| Crystal | Space group | Functional | Cell volume per atom [A^3/atom] | measured |
|---|---|---|---|---|
| Sm₂CoGa₃ | Pmm2, No. 25 | DFT-r2SCAN | 20.4 | - |
| InNbMo₂S₆ | P6̄2m, No. 189 | r2SCAN+rVV10 | 21.5 | - |
| Ta₃Re₂C₃ | I4/mmm, No. 139 | DFT-r2SCAN | 12.1 | - |
| CsLi₅Se₃ | P4/nmm, No. 129 | DFT-PBE | 22.1 | - |
| RbTlSe | F4̄3m, No. 216 | r2SCAN+rVV10 | 38.4 | - |
| MgOsGe₂ | Cmcm, No. 63 | DFT-r2SCAN | 15.9 | - |
| CuSnF6 | P-1 | DFT-r2SCAN | 13.1 | volume = 13.44 Å³/atom (diffraction) |
| TaFeSi | Pnma, No. 62 | DFT-PBE | 13.4 | - |